We ran PBE+U on K2Ni2Ta4O13 (space group C2/m) and found that its average volume per atom is 14.1 Å³ per atom. When Sn2S3Se (space group P3m1) is calculated with PET-OMAD-S+D3(BJ) (machine-learned potential), the formation enthalpy is -0.53 eV/atom. We ran DFT (PBE) on In6P4SbAs (space group C2) (+1.8% shear strain between [100] and [010]) and found that its E_strain is 0.914 meV atom⁻¹ and its stress in shear is 0.608 GPa. When B4AlNP4 (space group R3m) is calculated with PET-OMat-S (machine-learned potential), the formation enthalpy is -0.56 eV/atom. When the lanthanum cobalt iron oxide La2CoFeO6 (space group Fm-3m) is calculated with PET-OMat-S (machine-learned potential) (remark: without LO-TO splitting), the highest Γ-point phonon frequency is 700 cm^-1. When the magnesium zinc selenide MgZnSe2 (space group P63mc) (at 8 gigapascals) is calculated with DFT-LDA, the lattice parameter a is 3.896 angstrom, the lattice constant c is 12.86 angstrom, the mass density is 4.863 g cm⁻³, the average nearest-neighbor distance is 2.369 angstrom, the distance from magnesium to the closest atom in its first coordination shell is 2.420 angstrom and the d_max from Mg to its first coordination shell is 2.453 angstrom. When Si4C3Ge (space group P-4m2) is calculated with PET-OMAD-S (machine-learned potential), the formation enthalpy is 0.03 eV/atom. We ran rSCAN on CaCo6Ge3Si3 (space group P-6m2) (at 3 gigapascals) and found that its near-Fermi-level density of states (DOS, window half-width ≈ 0.4 eV) is 0.505 states/eV per atom. When intermetallic HoFe2Sn2 (space group I4/mmm) is calculated with r2SCAN meta-GGA, the magnetic moment is 1.85 μB per atom. We ran DFT (PBEsol) on Si6CGe5 (space group P3m1) ((0001) biaxial strain, ε∥ = +3%, ε⊥ = 0) and found that its near-Fermi-level density of states (DOS, window half-width ≈ 0.4 eV) is 0.087 states/eV per atom and its avg. in-plane stress (+ = tension) is 5.592 GPa. We ran PBE+SOC on intermetallic Ga3Al (space group P4/mmm) and found that its near-Fermi-level density of states (DOS, window half-width ≈ 0.2 eV) is 0.401 states/eV per atom. When Hf6NbC4N3 (space group R3m) ((11-20) biaxial strain, ε∥ = +2%, ε⊥ = 0) is calculated with PET-OMAD-S (machine-learned potential), the E_strain is 16.61 meV atom⁻¹ and the avg. in-plane stress (+ = tension) is 10.87 GPa. When intermetallic MnFePd6 (space group Fm-3m) is calculated with r2SCAN meta-GGA, the magnetic moment is 1.17 μB per atom. We ran r2SCAN+rVV10 on the molybdenum nitride MoN (space group P-6m2) (in the unit cell of TaN) and found that its D(EF) is 0.575 states/eV per atom and its ⟨vF⟩ is 6.060 10⁵ m/s. We ran r2SCAN+D3(BJ) on the lanthanum yttrium aluminum oxide LaYAl2O6 (space group I-42m) ((100) in-plane biaxial strain of +1%) and found that its electron effective mass is 0.63 m0. In experiments on unstrained Si3N4 (P31c), the optical gap is 5.6 eV (powder, diffuse reflectance edge). We ran GFN1-xTB (tight binding) on alpha-Si3N4 ((0001) in-plane biaxial strain of +0.8%) and found that its calculated direct band gap is 4.689 eV.